Computed values

DFT-r2SCAN run on Sn3PbSe2Te2 (Fmm2) finished: theoretical bandgap = 0.0 eV
PET-OMat-S (machine-learned potential) run on rhombohedral Cd4Zn3S2Se5 (R3m) (remark: without LO-TO splitting) finished: highest Γ-point phonon frequency = 237 cm-1
HSE06+D3(BJ) run on C4H10N2S4 (P21/c), +3% shear strain between [010] and [001] finished: m_e* = 1.24 m0
DFT-HSE06 run on trigonal InAl5As3P3 (P3m1), uniaxial [11-20] strain of -1.5% finished: V/N = 22 A^3/atom
DFT-r2SCAN run on orthorhombic Mn3Al2B2 (Cmmm), FM spin arrangement (remark: doubtful) finished: E_form = -0.3 eV atom⁻¹
MACE-MPA-0 (machine-learned potential) run on orthorhombic Sc3InGaN5 (Imm2), -1.5% isotropic strain within the (001) plane finished: V/N = 11 A^3/atom
DFT-PBEsol run on monoclinic AgZn2InSe4 (Pm) (remark: without LO-TO splitting) finished: highest Γ-point phonon frequency = 230 cm-1
rev-vdW-DF2 run on trigonal NiPt3O8 (P-3m1), +0.75% isotropic strain within the (0001) plane finished: hole effective mass m_h* harmonically averaged over directions = 2.525 m0, strain energy E_s = 1.482 meV atom⁻¹, average in-plane stress (tensile positive) = 2.916 GPa
PET-MAD-S 1.6 (machine-learned potential) run on trigonal Hf4TiSe8Te2 (P3m1) (remark: doubtful: it includes the strain energy of another functional's geometry) finished: E_form = -1.4 eV atom⁻¹
DFT-PBEsol run on Ag3Ir2Co5 (P3m1) finished: theoretical bandgap = 0.0 eV
revTPSS run on tetragonal Hf2CN (P4/nmm) (remark: doubtful: it includes the strain energy of another functional's geometry) finished: energy relative to the Pmm2 ordering = 11.99 meV atom⁻¹
DFT-HSE06 run on NbV2Si (Ama2) finished: near-Fermi-level density of states (DOS, window half-width ≈ 0.2 eV) = 0.732 states/eV per atom
DFT-PBEsol run on trigonal TlAgPtF6 (P312) finished: V/N = 18 A^3/atom
PET-OMat-S+D3(BJ) (machine-learned potential) run on triclinic C32H34N2O2S2 (P-1), at 1.5 GPa (remark: without LO-TO splitting) finished: highest Γ-point phonon frequency = 3169 cm-1
PET-MAD-S 1.6+D3(BJ) (machine-learned potential) run on orthorhombic CH2ClI (Pna21) finished: V/N = 20 A^3/atom; vs measured: volume 20.71 Å³/atom (180 K, diffraction)
SevenNet-0 (machine-learned potential) run on monoclinic Ru6Al4SiGe (C2/m), uniaxial [100] strain of +1% finished: strain energy E_s = 0.584 meV atom⁻¹, σ_uniaxial (tensile > 0) = 1.452 GPa
DFT-r2SCAN run on trigonal Hf3B2N (P-3m1), +2.4% uniaxial deformation along [0001], cell otherwise fixed finished: near-Fermi-level density of states (DOS, window half-width ≈ 0.2 eV) = 0.303 states/eV per atom, strain energy E_s = 8.345 meV atom⁻¹, σ_uniaxial (tensile > 0) = 8.064 GPa
DFT-r2SCAN run on tetragonal Ti2Ir2Co2ZnAl (P-4m2) finished: C13 = 169.3 GPa, C33 = 259.8 GPa, C44 = 126.2 GPa, largest atomic spin magnetic moment = 1.094 μ_B, Poisson's ratio ν_H in the Hill approximation = 0.317, isotropic aggregate V_P = 5.393 km s⁻¹
DFT-r2SCAN run on rhombohedral BaGa2B2O7 (R32) (remark: doubtful) finished: hole effective mass m_h* harmonically averaged over directions = 8.594 m0
DFT-HSE06 run on trigonal Mo3Pt2NiSi3 (P3m1) finished: theoretical bandgap = 0.0 eV
DFT-PBEsol run on trigonal SrSiVSbO8 (P3) finished: V/N = 13 A^3/atom
DFT-HSE06 run on trigonal discandium carbide (P-3m1), at 4 GPa finished: V/N = 17 A^3/atom
SevenNet-0 (machine-learned potential) run on ReNi7 (Fm-3m) finished: isotropic aggregate V_P = 5.414 km s⁻¹, transverse sound velocity v_t of the polycrystalline aggregate = 2.509 km s⁻¹, elastic-constant Debye temperature T_D = 374.7 K
DFT-r2SCAN run on Mo3CAs (Cmcm) finished: V/N = 14 A^3/atom